Simulation summary

Within PET-MAD-S 1.6 (machine-learned potential), GaB$_3$P$_4$ in Cm, monoclinic (remark: without LO-TO splitting) is found to have a top zone-centre optical mode of 762 cm⁻¹.
Within PW91, HgPbBi$_2$ in P3m1, trigonal is found to have a calculated electronic band gap of 0.00 eV.
CaPb5SnGeO2 in Amm2 was studied in PBEsol (remark: doubtful), where its length of lattice vector c equals 10.25 angstrom.
Within r2SCAN+D3(BJ), Ag$_2$TeO$_3$ in Pma2, orthorhombic is found to have a D$_{calc}$ of 7.442 g/cm³, a mean nearest-neighbor separation of 2.081 angstrom, an a-axis length of 10.36 angstrom, a unit cell dimension b of 5.242 angstrom, a length of lattice vector c of 3.215 angstrom and a mean distance between the Ag site and its first-shell neighbors of 2.247 angstrom.
VAg$_3$ in Pm$\bar{3}$m, cubic (-1% [111] uniaxial strain) was studied in PBE, where its a-axis length equals 4.129 angstrom, its D$_{calc}$ equals 8.837 g/cm³, its mean nearest-neighbor separation equals 2.907 angstrom, its shortest Ag–neighbor distance in the first coordination shell equals 2.907 angstrom, its first-shell Ag bond distance (max.) equals 2.932 angstrom and its mean lateral strain ε$_{lat}$ equals 0.300 %.
Within PET-OMAD-S (machine-learned potential), MoWO$_5$ in Cmcm, orthorhombic is found to have a compression modulus of 147 GPa.
Within SevenNet-0 (machine-learned potential), TiNbCl$_6$ in Fm$\bar{3}$m, cubic is found to have a Voigt–Reuss–Hill shear modulus of 19.35 GPa, a VRH Young's modulus of 48.75 GPa, a C$_{11}$ of 77.06 GPa, a C$_{12}$ of 12.22 GPa, a C$_{44}$ of 13.51 GPa and a ν$_{VRH}$ of 0.260.
ordered W$_{0.25}$Mo$_{0.75}$S$_2$ in P$\bar{6}$m2, hexagonal was studied in rVV10, where its V/N equals 18.5 Å^3/atom.
MoCrS$_4$ in P$\bar{6}$m2, hexagonal ((0001) biaxial strain, ε = +1.2%) was studied in HSEsol, where its calculated minimum direct band gap equals 0.991 eV.
Within WC, Hf3Zr2CN4 in R3m (remark: doubtful) is found to have a density of states N(E) averaged over approximately E$_F$ ± 0.2 eV of 0.318 states/eV per atom.
Within PBE+D3(BJ), LiSiH$_3$O$_3$ in Pna2$_1$, orthorhombic is found to have a calculated minimum direct band gap of 4.921 eV.
Within PBE+D3(BJ), PAsO$_4$ in Pnma, orthorhombic ((001) biaxial strain, ε = -1.6%) is found to have an a-axis length of 8.242 angstrom, a unit cell dimension b of 4.981 angstrom, a length of lattice vector c of 7.482 angstrom, a D$_{calc}$ of 3.674 g/cm³, a mean nearest-neighbor separation of 1.593 angstrom and a shortest As–neighbor distance in the first coordination shell of 1.834 angstrom. Experimentally, PAsO4 (Pnma) has a = 8.431, b = 5.023, c = 7.204 Å (diffraction, on the paper's own axes).
RuSi2 in Fm-3m (on the lattice of CoSi2) was studied in LDA, where its wavenumber of the lowest-lying optical phonon at the Brillouin zone centre (negative if imaginary) equals 400.1 cm⁻¹.
ordered Mg$_{0.25}$Hg$_{0.25}$Zn$_{0.5}$ in Fm$\bar{3}$m, cubic (lattice fixed to that of MgAuZn$_2$) was studied in PBEsol, where its calculated electronic band gap equals 0.00 eV.
Within PET-OMat-S (machine-learned potential), Ta$_5$WC$_2$N$_4$ in Cm, monoclinic is found to have a wavenumber of the lowest-lying optical phonon at the Brillouin zone centre (negative if imaginary) of 132.9 cm⁻¹.
ZnF$_2$ in Pbcn, orthorhombic was studied in SevenNet-0 (machine-learned potential), where its energy difference ΔE vs. the rutile-type polymorph equals 5.65 meV atom⁻¹.
Within PBE, InGaCuO$_4$ in R3m, rhombohedral (-0.75% [11$\bar{2}$0] uniaxial strain) is found to have a density of states N(E) averaged over approximately E$_F$ ± 0.2 eV of 0.313 states/eV per atom, a spin polarization near the Fermi level of -87.76 %, a highest spin magnetic moment among all atomic sites of 0.617 μ_B, an energy difference ΔE with respect to the unstrained lattice of 0.246 meV atom⁻¹ and a tension-positive uniaxial stress of -0.732 GPa.
Within PBEsol, TmSb in Fm-3m is found to have an a-axis length of 6.120 angstrom, a D$_{calc}$ of 8.424 g/cm³ and a mean nearest-neighbor separation of 3.060 angstrom. Measurements on TmSb (Fm-3m) find a = 6.083 Å (NaCl type).
A 2D sheet of W$_2$MoO$_6$ was studied in PBE, where its electron affinity χ equals 5.17 eV.
SrHfFe₂Ga₁₀ in Pmmm, orthorhombic was studied in LDA, where its D$_{calc}$ equals 7.895 g/cm³, its mean nearest-neighbor separation equals 2.526 angstrom, its a-axis length equals 4.095 angstrom, its unit cell dimension b equals 6.729 angstrom, its length of lattice vector c equals 8.204 angstrom and its average Fe-site bond length (8 nearest neighbors) equals 2.411 angstrom.
Within PET-MAD-S 1.6 (machine-learned potential), ordered Sn$_{0.5}$Si$_{0.5}$O$_2$ in Cmmm, orthorhombic (remark: without LO-TO splitting) is found to have a top zone-centre optical mode of 853 cm⁻¹.
Within PBEsol+D3(BJ), chalcopyrite CuGaSe$_2$ in I$\bar{4}$2d, tetragonal is found to have a formation energy per atom of -0.33 eV per atom. Measurements on CuGaSe2 (I-42d) find a formation enthalpy of -316.6 kJ/mol.
Within PW91, PtPb$_4$ in P4/nbm, tetragonal is found to have a calculated electronic band gap of 0.00 eV. As measured, it has a band gap of 0 eV (tetragonal, related to C16, a metal, no gap).
Within PET-OMAD-S (machine-learned potential), AgBPb in P6$_3$/mmc, hexagonal (remark: without LO-TO splitting) is found to have a top zone-centre optical mode of 493 cm⁻¹.
Ca$_2$TiSnO$_6$ in P4/mmm, tetragonal was studied in MACE-MPA-0 (machine-learned potential) (remark: without LO-TO splitting), where its top zone-centre optical mode equals 807 cm⁻¹.
CaCr3Ti4O12 in Im-3 was studied in r²SCAN, where its magnetic moment equals 0.60 μ_B/atom.
In$_5$GaN$_6$ in P3m1, trigonal (-2% [11$\bar{2}$0] uniaxial strain) was studied in r2SCAN+rVV10 (remark: doubtful: the gap is so narrow that the bands may be crossed or inverted), where its calculated electronic band gap equals 0.08 eV.
Within revPBE, HgBiO$_2$ in P4mm, tetragonal (pressure: 4 GPa) is found to have a density of states N(E) averaged over approximately E$_F$ ± 0.2 eV of 0.948 states/eV per atom and a mean magnitude of the group velocity on the Fermi surface of 1.763 10⁵ m/s.
LaScAl$_2$O$_6$ in R32, rhombohedral was studied in SevenNet-0+D3(BJ) (machine-learned potential) (remark: without LO-TO splitting), where its top zone-centre optical mode equals 771 cm⁻¹.
Within SCAN, HgSe$_2$ in Pa$\bar{3}$, cubic is found to have a density of states N(E) averaged over approximately E$_F$ ± 0.4 eV of 0.172 states/eV per atom.
alpha-quartz GeO2 in P3221 was studied in PBEsol, where its a-axis length equals 4.988 angstrom, its length of lattice vector c equals 5.692 angstrom and its D$_{calc}$ equals 4.251 g/cm³. As measured, it has a = 4.97, c = 5.65 Å (low-quartz structure, hexagonal) and a density of 4.25 g/cm³ (hexagonal, 298 K).
2H-ZnS was studied in SevenNet-0 (machine-learned potential), where its V/N equals 20.3 Å^3/atom. Measurements on ZnS (P63mc) find a volume of 19.81 Å³/atom (diffraction).